- Ba₂V₂O₇ in C2/m: HSE12s calculated E_g^dir 5.433 eV, directionally averaged hole effective mass (harmonic mean) 2.750 mₑ; vs measured: Ba2V2O7 (P-1): band gap = 3.09 eV (powder, UV-visible absorption edge)
- Ra2GeO4 in I4/mmm: r2SCAN+D3(BJ) electron effective mass m* 0.34 mₑ
- In3AlP3As in R3m, Se substituting for As (next to 4 In), 1 in 6: GGA-PBEsol calculated largest E_g near the Fermi energy 0.573 eV, calculated HOMO-LUMO gap 0.000 eV
- NaBiHf2O6 in Imm2, neutral Na interstitial, 30-atom cell, from the pure elements: SevenNet-l3i5 (machine-learned potential) formation enthalpy 1.35 eV
- TaNb₂MoCo₈ in P3m1, Rh_Co (site 2 of 4), sublattice concentration 1/24: r²SCAN (remark: doubtful: it includes the strain energy of another functional's geometry) substitution energy E_sub -0.18 eV
- Cu₃AgCd₂Ge₂S₄Se₄ in C2: r²SCAN directionally averaged hole effective mass (harmonic mean) 0.297 mₑ, mixing energy relative to Cu₂CdGeS₂Se₂ and Ag₂CdGeS₂Se₂ in the Fmm2 structure 4.839 meV atom⁻¹
- Y₅GaAl₄ in P4/mmm, (110) surface, t_film = 7.5 Å: HSE calculated band gap 0.00 eV
- Li2HgBr4 in P-42m, neutral Br vacancy, 28-atom cell, from the pure elements: r²SCAN formation enthalpy 2.58 eV
- MnCl₂Br₂ in P1̄, Re_Mn, sublattice concentration 1/6: r2SCAN+rVV10 cell length a 5.966 Å, b-axis lattice constant 6.867 Å, unit cell dimension c 6.954 Å, average nearest-neighbor distance at the 6-coordinate dopant site 2.397 Å, per-atom volume change ΔV/V_0 0.910 %
- Ti₄TaFe₅ in P4/mmm: SevenNet-0 (machine-learned potential) (remark: without LO-TO splitting) highest-frequency Γ mode without LO–TO splitting 292 1/cm
- SrFeGa₄ in Pmma, Al_Ga (4-fold site), sublattice concentration 1/16: r²SCAN electronic density of states near the Fermi level (within about 0.4 eV) 0.408 states/eV per atom, spin polarization P close to the Fermi level -36.36 %, highest spin moment of any atom 1.913 Bohr magnetons
- AuCuGa₂O₄ in P6̄m2, (112̄0) surface, t_film = 7.5 Å: r²SCAN electron affinity (EA) 4.17 eV
- Ta3W2Mo in P3m1: EAM (force field) volume 16.8 Å³ per atom
- Ca6SbP5 in P31m: HSE (remark: doubtful: it includes the strain energy of another functional's geometry) ΔH_f -1.11 eV/atom
- CuZn2AlS4 in I-42m, Ge substituting for Al, 1 in 5: r²SCAN total spin moment per cell 1 Bohr magnetons, highest spin moment of any atom 0.172 Bohr magnetons
- Ca₂MgAu₃Al₄ in C222, Ga_Al (site 1 of 3), sublattice concentration 1/12: r2SCAN+SOC substitution energy E_sub 0.27 eV